Computed values

Ba3Bi2As4 (C2/c) | HSE06 | calculated band gap Eg: 0.99 eV
KRb3Li4Te4 (I4mm) | GLLB-SC | calculated band gap Eg: 4.73 eV
PdGe2 (C2/m) | r2SCAN | calculated band gap Eg: 0.00 eV
AuPd2CoSn2 (P3m1) | HSE06 | calculated band gap Eg: 0.00 eV
Sr3Ga2O6 (I4/mmm) | TM | calculated band gap Eg: 1.22 eV
In4AsPSb2 (I-4), +1.5% [001]/[110] shear strain | HSE12s | calculated band gap Eg: 0.51 eV
Kr (P6_3/mmc), at a pressure of 8 GPa | rVV10 | calculated band gap Eg: 7.38 eV; vs expt.: Kr (solid) at ambient pressure: band gap = 11.6 eV (ionization to conduction band bottom)
Cs2KSnOF5 (I4mm) | vdW-DF-cx | calculated band gap Eg: 3.03 eV
ZrMoSi2C4 (P3m1), P3m1 chemical order, 40% hetero-pairs | PBEsol+DMFT | calculated band gap Eg: 0.00 eV
KTlIn2ICl3 (Pm) | LDA | calculated band gap Eg: 2.02 eV
cubic perovskite TlMnF3 | HSE06 | calculated band gap Eg: 4.32 eV
PbHfO3 (I4/m), at a pressure of 5 GPa | HSE06 | calculated band gap Eg: 3.07 eV; vs expt.: PbHfO3 (perovskite, Pbam) at ambient pressure: band gap = 3.4 eV (optical measurement)
Li2Ti7Nb6O30 (P3) | vdW-DF-cx | calculated band gap Eg: 2.47 eV
Co2Cu7Sn3 (Imm2) | LDA | calculated band gap Eg: 0.00 eV
Cd4ZnSe5 (I-4), (001)-plane biaxial strain: -1.2% | SCAN0 | calculated band gap Eg: 2.41 eV
SnSbSe (Pnna), lattice fixed to that of SnAsSe | B1WC | calculated band gap Eg: 1.56 eV
CuAgCdSiSe2Te2 (C2), lattice fixed to that of CuAgZnSiSe2Te2 | HSE06 | calculated band gap Eg: 1.15 eV
LaIrGa2 (Cmcm) | r²SCAN+rVV10+SOC | calculated band gap Eg: 0.00 eV
Mo6MnFeAl4C4 (Cm), uniaxial strain ε = +0.8% along [010] | HISS | calculated band gap Eg: 0.00 eV
RbCrVCl6 (P-31c) | r²SCANh | calculated band gap Eg: 1.58 eV
HgMg2S2Te (P3m1), +1% uniaxial strain along [0001] | HSE06 | calculated band gap Eg: 0.36 eV
Nb2Re2S7Te (Pm) | HSEsol | calculated band gap Eg: 1.01 eV
SnO2 (Fd-3m) | HSE06 | calculated band gap Eg: 3.62 eV; vs expt.: SnO2 (P42/mnm): band gap = 3.54 eV
MnRu3 (Pmmn), +2.4% biaxial strain in the (001) plane, other dimensions held | r2SCAN (remark: doubtful) | calculated band gap Eg: 0.00 eV
HfAl2F8 (C2/m) | r2SCAN | calculated band gap Eg: 2.87 eV
YSeCl (Pmmn) | r²SCAN+D3(BJ) | calculated band gap Eg: 2.70 eV
Pb4ZnSeTe4 (R3m) | HSE06 | calculated band gap Eg: 1.10 eV
AlGa3O6 (R3), (0001)-plane biaxial strain: +3% | HSE06@PBE | calculated band gap Eg: 4.46 eV; vs expt.: Al0.5Ga1.5O3 (alloy, monoclinic beta, C2/m): band gap = 5.15 eV (film, XPS energy loss onset)
Fe4Ni2ZnGa (P-4m2) | PBEsol+DMFT | calculated band gap Eg: 0.00 eV
orpiment (As2S3), (010)-plane biaxial strain: -1% | r²SCAN+D3(BJ) | calculated band gap Eg: 2.09 eV; vs expt.: unstrained As2S3 (monoclinic alpha (orpiment), P21/c): band gap = 2.7 eV (optical absorption)
PbSi4 (Imm2), lattice fixed to that of SnSi4 | sX-LDA | calculated band gap Eg: 0.00 eV
Mg2BeZn2Te5 (I-4m2) | MN15 | calculated band gap Eg: 3.80 eV